DFT results

Within rev-vdW-DF2, NbS2Se2W in P-6m2, no. 187 (+1% equibiaxial strain in (0001)) is found to have an electronic density of states near the Fermi level (within about 0.2 eV) of 0.457 states/eV per atom.

Within r2SCAN, YNbCoNi in Amm2 (at 6 GPa) is found to have an electronic density of states near the Fermi level (within about 0.2 eV) of 0.726 states/eV per atom and a mean Fermi velocity ⟨vF⟩ of 3.174 10⁵ m/s.

Within r2SCAN, AuHO2 in Pnnm, no. 58 (at 10 GPa) is found to have an electronic density of states near the Fermi level (within about 0.2 eV) of 0.377 states/eV per atom and an enthalpy difference with respect to the Pmn21 structure of 6.940 meV/atom.

HfMoN2 in P-3m1 was studied in PBEsol (remark: doubtful), where its electronic density of states near the Fermi level (within about 0.2 eV) equals 0.265 states/eV per atom.

Within r2SCAN, CaCd4Sb4Ti in P2/m, no. 10 (remark: doubtful) is found to have an electronic density of states near the Fermi level (within about 0.2 eV) of 0.119 states/eV per atom.

HfZn3 in P6_3/mmc, no. 194 was studied in PBEsol, where its electronic density of states near the Fermi level (within about 0.2 eV) equals 0.410 states/eV per atom.

Within LDA, B2 CuPd (remark: doubtful) is found to have an electronic density of states near the Fermi level (within about 0.2 eV) of 0.703 states/eV per atom.

Al4CuRh in I422, no. 97 (uniaxial [110] strain of +2%, laterally clamped) was studied in rSCAN, where its electronic density of states near the Fermi level (within about 0.2 eV) equals 0.379 states/eV per atom.

AlInO3 in Pm-3m, no. 221 (at 8 GPa) was studied in PBEsol, where its electronic density of states near the Fermi level (within about 0.2 eV) equals 0.235 states/eV per atom.

PbLi6Sc in R-3m was studied in PBE, where its electronic density of states near the Fermi level (within about 0.2 eV) equals 0.768 states/eV per atom, its c11 equals 49.67 GPa, its c12 equals 9.91 GPa, its c13 equals 8.03 GPa, its c33 equals 51.86 GPa and its c44 equals 3.79 GPa.

Within PBEsol, Sr2GeCrO6 in P-3m1 is found to have an electronic density of states near the Fermi level (within about 0.2 eV) of 0.485 states/eV per atom, a spin polarization near the Fermi level of 100 % and a largest local spin magnetic moment μ_spin of 1.596 Bohr magnetons.

Within PBEsol, CoMo2 in Fm-3m, no. 225 (remark: not the ground state) is found to have an electronic density of states near the Fermi level (within about 0.2 eV) of 1.375 states/eV per atom and a mean Fermi velocity ⟨vF⟩ of 3.212 10⁵ m/s.

TaMo2 in P-3m1 was studied in PBE, where its electronic density of states near the Fermi level (within about 0.2 eV) equals 0.504 states/eV per atom and its mean Fermi velocity ⟨vF⟩ equals 7.611 10⁵ m/s.

Within PBEsol, AlFe2Si in Fm-3m, no. 225 is found to have an electronic density of states near the Fermi level (within about 0.2 eV) of 0.767 states/eV per atom, a mean Fermi velocity ⟨vF⟩ of 3.241 10⁵ m/s, a c12 of 160.4 GPa and a c44 of 154.0 GPa.

Within PBEsol, AgInSSe in R3m is found to have an electronic density of states near the Fermi level (within about 0.2 eV) of 0.265 states/eV per atom and a mean Fermi velocity ⟨vF⟩ of 4.071 10⁵ m/s.

Within PBEsol, MoN2Ti in Pmm2, no. 25 is found to have an electronic density of states near the Fermi level (within about 0.2 eV) of 0.084 states/eV per atom.

Within LDA, In2PSb in P3m1 (at 2 GPa) is found to have an electronic density of states near the Fermi level (within about 0.2 eV) of 0.051 states/eV per atom.

Within PBE, CrGe3La in P6_3/mmc, no. 194 (uniaxial [11-20] strain of +3%, laterally clamped) is found to have an electronic density of states near the Fermi level (within about 0.2 eV) of 0.414 states/eV per atom, a spin polarization near the Fermi level of -29.65 %, a largest local spin magnetic moment μ_spin of 1.630 Bohr magnetons, a strain-induced change in total energy of 9.432 meV/atom and a longitudinal stress in uniaxial tension (+) or compression (−) of 5.246 GPa. As measured, unstrained CrGe3La (P63/mmc) has an ordered moment of 1.22 μB (for Cr, by neutron diffraction).

Within PBE, HgMnSe2 in R3m (remark: doubtful) is found to have an electronic density of states near the Fermi level (within about 0.2 eV) of 0.035 states/eV per atom and a spin polarization near the Fermi level of 45.48 %.

AuY in Pm-3m, no. 221 (lattice fixed to that of YCu) was studied in PBE, where its electronic density of states near the Fermi level (within about 0.2 eV) equals 0.622 states/eV per atom and its mean Fermi velocity ⟨vF⟩ equals 6.150 10⁵ m/s.

Within PBE, MoVN2 in P4/mmm (at 20 GPa) (remark: doubtful) is found to have an electronic density of states near the Fermi level (within about 0.2 eV) of 0.692 states/eV per atom.

rammelsbergite (nickel diarsenide) (+0.8% equibiaxial strain in (001)) was studied in PBEsol, where its electronic density of states near the Fermi level (within about 0.2 eV) equals 0.404 states/eV per atom, its strain-induced change in total energy equals 1.209 meV/atom and its average of the two in-plane principal stresses (tension taken as positive) equals 1.528 GPa.

Within AM05, AlCaCuSb2 in P3m1, no. 156 (+0.75% equibiaxial strain in (0001)) is found to have an electronic density of states near the Fermi level (within about 0.2 eV) of 0.102 states/eV per atom.

Within PBEsol, RuO2 in P42/mnm is found to have an electronic density of states near the Fermi level (within about 0.2 eV) of 0.566 states/eV per atom.

ordered CoNiSi0.5Ge0.5 in P-6m2, no. 187 (at 4 GPa) was studied in PBE, where its electronic density of states near the Fermi level (within about 0.2 eV) equals 0.723 states/eV per atom.

CGe3Sn4 in P-43m, no. 215 was studied in LAK, where its electronic density of states near the Fermi level (within about 0.2 eV) equals 0.059 states/eV per atom.

CHf2S MAX phase in P6_3/mmc, no. 194 was studied in PBE, where its electronic density of states near the Fermi level (within about 0.2 eV) equals 0.156 states/eV per atom.

hcp Cu in P63/mmc (+0.75% biaxial strain in the (10-10) plane) was studied in LDA (VWN), where its electronic density of states near the Fermi level (within about 0.2 eV) equals 0.326 states/eV per atom and its mean Fermi velocity ⟨vF⟩ equals 9.681 10⁵ m/s.

niobium diselenide in P6_3/mmc, no. 194 was studied in PBE+D3(BJ), where its electronic density of states near the Fermi level (within about 0.2 eV) equals 0.858 states/eV per atom, its Drude plasma energy ħω_p averaged over directions equals 3.256 eV, its ωp (basal plane) equals 3.521 eV, its free-carrier plasma energy in the c direction equals 2.647 eV, its mean ρ0 × λ over crystal directions equals 14.74 10⁻¹⁶ Ω m² and its resistivity–mean free path product in the basal plane equals 11.95 10⁻¹⁶ Ω m². Experiment gives NbSe2 (P63/mmc) a plasma energy of 2.71 eV (in the basal plane, conductivity sum rule to 8), a plasma energy of 2.71 eV (in the basal plane, from the integrated optical conductivity, on a single crystal) and a plasma energy of 1.21 eV (along c, from the integrated optical conductivity, on a single crystal).

Within LDA, MgO2Pt in R-3m, no. 166 (remark: doubtful) is found to have an electronic density of states near the Fermi level (within about 0.2 eV) of 0.770 states/eV per atom and a mean Fermi velocity ⟨vF⟩ of 2.532 10⁵ m/s.

titanium carbide in Fm-3m, no. 225 (lattice fixed to that of HfC) was studied in PBE, where its electronic density of states near the Fermi level (within about 0.2 eV) equals 0.177 states/eV per atom, its mean Fermi velocity ⟨vF⟩ equals 5.334 10⁵ m/s, its polycrystalline shear modulus in the Voigt-Reuss-Hill approximation equals 88.28 GPa, its E_VRH equals 199.6 GPa, its c11 equals 155.4 GPa and its c12 equals 57.27 GPa. In experiments on unstrained TiC (face centered cubic, Fm-3m), the shear modulus is 186 GPa. In experiments on unstrained TiC (rocksalt, Fm-3m), the Young's modulus is 430 GPa.

Within PBEsol, zirconium nitride in P6_3/mmc, no. 194 ((0001) in-plane biaxial strain of +3%, no out-of-plane cell relaxation) is found to have an electronic density of states near the Fermi level (within about 0.2 eV) of 0.259 states/eV per atom, a strain-induced change in total energy of 40.23 meV/atom and an average of the two in-plane principal stresses (tension taken as positive) of 17.43 GPa.